{"formula": "Y2GeSnO7", "sg": "Cm", "case": "-1.5% biaxial strain in the (010) plane", "xc": "PBE", "calculated bandgap energy [eV]": 3.36}
{"formula": "kesterite-type CZTSe", "case": "(001) plane strained biaxially by -2.25%", "xc": "PBEsol", "calculated bandgap energy [eV]": 0.00, "experiment": "unstrained Cu2ZnSnSe4 (kesterite, I-4): band gap 1.05 eV (300 K, direct)"}
{"formula": "half-Heusler HfNiSn", "sg": "F-43m", "case": "-3% uniaxial strain along [111]", "xc": "GW (G0W0 from PBEsol)", "calculated bandgap energy [eV]": 0.63, "experiment": "HfNiSn (F-43m): band gap 0.49 eV (roughly, above 200 K, from the activation of conduction, on a single crystal)"}
{"formula": "AuBiSSe", "sg": "R3m, rhombohedral", "case": "under 3 GPa pressure", "xc": "PBE0", "calculated bandgap energy [eV]": 2.12}
{"formula": "Zn3STe2", "sg": "I-4m2, tetragonal", "xc": "LDA", "calculated bandgap energy [eV]": 0.75}
{"formula": "8H-zinc sulfide", "sg": "P6_3mc, hexagonal", "xc": "PBE", "calculated bandgap energy [eV]": 2.03, "experiment": "band gap 3.83 eV (8H)"}
{"formula": "wurtzite gallium antimonide", "case": "-1% [0001] uniaxial strain", "xc": "PBE", "calculated bandgap energy [eV]": 0.00, "experiment": "GaSb (P63mc): band gap 0.84 eV (nanostructure, monochromated valence EELS onset)"}
{"formula": "antimony sulfoiodide", "sg": "Pnma, orthorhombic", "case": "[010]–[100] shear strain: +1.5%", "xc": "r²SCAN+rVV10", "calculated bandgap energy [eV]": 1.78, "experiment": "unstrained SbSI (Pnma): band gap 1.9 eV (powder, room-temperature diffuse reflectance)"}
{"formula": "Li4CS6O", "sg": "P31m, trigonal", "xc": "rSCAN", "calculated bandgap energy [eV]": 0.00}
{"formula": "InGa3SeS3", "sg": "P3m1, trigonal", "case": "(0001) in-plane biaxial strain of +1.6%, no out-of-plane cell relaxation", "xc": "r²SCAN+D3(BJ)", "calculated bandgap energy [eV]": 1.27}
{"formula": "YLuCl6", "case": "2D form, +1.5% in-plane biaxial strain", "xc": "r²SCAN", "calculated bandgap energy [eV]": 5.74}
{"formula": "LiCaAlF6", "sg": "P-31c", "xc": "B3LYP", "calculated bandgap energy [eV]": 10.12, "experiment": "optical gap 10.7 eV (optical absorption edge)"}